{"compound": "rhombohedral Cu₂NiSr", "space_group": "#166", "system": "(11-20) face, thickness t = 4.1 Å", "method": "HSE06", "density of states within about 0.2 eV of the Fermi level [states/eV per atom]": 0.413}
{"compound": "tetragonal Sn₄ZnRu", "space_group": "#140", "system": "neutral antisite zinc on the ruthenium sublattice, 24-atom cell, μi = μi(pure element)", "method": "PET-OMAD-S (machine-learned potential)", "formation energy [eV]": 2.10}
{"compound": "MgZn2O3", "space_group": "Pmn21", "system": "neutral Mg-on-Zn antisite (site 2 of 2), 48-atom cell, from the pure elements", "method": "optB86b-vdW", "remark": "doubtful: it includes the strain energy of another functional's geometry", "formation energy [eV]": -2.51}
{"compound": "hexagonal Al₅Co₂", "space_group": "#194", "system": "rhodium at the cobalt position (6-fold site), substituted fraction x = 1/8", "method": "PBEsol", "substitution energy [eV]": -0.56}
{"compound": "tetragonal Cr₂B", "system": "(101) face, thickness t = 6.5 Å", "method": "HSE06", "calculated band gap [eV]": 0.00, "lab value": "bulk Cr2B (tetragonal, I4/mcm): band gap = 0 eV (metallic, no gap)"}
{"compound": "InGa3Al2As6", "space_group": "P1", "method": "r2SCAN", "lattice constant a [Å]": 4.058, "lattice constant b [Å]": 7.040, "lattice constant c [Å]": 10.75}
{"compound": "24R-SiC", "space_group": "#160", "system": "oxygen at the carbon position (site 3 of 8), 3.12% O doping", "method": "r2SCAN", "calculated widest gap near the Fermi level [eV]": 0.448, "calculated gap between filled and empty levels [eV]": 0.448, "lab value": "undoped SiC (24R, R3m): band gap = 2.73 eV (8 K, exciton energy gap)"}
{"compound": "rhombohedral PtLa₈As₃Te₄", "space_group": "#166", "system": "neutral tellurium self-interstitial, cell size N_atoms = 32", "method": "TM", "density of states within about 0.4 eV of the Fermi level [states/eV per atom]": 0.514}
{"compound": "orthorhombic AuY", "space_group": "#63", "method": "PBEsol", "volume [Å³ per atom]": 23.1, "lab value": "AuY (Pm-3m): volume = 22.54 Å³/atom (diffraction)"}
{"compound": "tetragonal ordered W₀.₅Mo₀.₅Pd₂", "space_group": "#123", "method": "EAM (force field)", "elastic constant C44 [GPa]": 50.59, "Poisson's ratio (Hill average)": 0.403, "longitudinal speed of sound in a polycrystal [km/s]": 3.880, "transverse speed of sound in a polycrystal [km/s]": 1.563, "elastic Debye temperature [K]": 209.4}
{"compound": "rhombohedral ordered Ta₀.₆₂₅Nb₀.₃₇₅C", "space_group": "#166", "method": "BEEF-vdW", "density of states within about 0.4 eV of the Fermi level [states/eV per atom]": 0.343}
{"compound": "CaNi4Au8", "space_group": "C2/m", "method": "PBEsol+DMFT", "largest lasting moment of a d shell in the paramagnet [μB]": 0.297, "largest instantaneous moment of a d shell [μB]": 1.005}
{"compound": "orthorhombic GaAgO₂", "space_group": "#33", "system": "lead at the gallium position, substituted fraction x = 1/8", "method": "r2SCAN", "lattice constant a [Å]": 5.621, "lattice constant b [Å]": 7.194, "lattice constant c [Å]": 5.565, "mean distance from the doped site to its 4 nearest neighbours [Å]": 2.158, "change in volume per atom [%]": 3.136}
{"compound": "tetragonal VMgGe", "space_group": "#129", "system": "(100) face, thickness t = 3.8 Å", "method": "HSE06", "remark": "doubtful: it includes the strain energy of another functional's geometry", "surface energy [J/m²]": 1.56}
{"compound": "orthorhombic MgSrBaAs₂", "space_group": "#36", "method": "LDA", "electron effective mass [electron masses]": 0.33}
{"compound": "CaPtP", "space_group": "P-6m2", "system": "(11-20) surface, 22.1 Å film", "method": "r2SCAN", "work function [eV]": 3.98}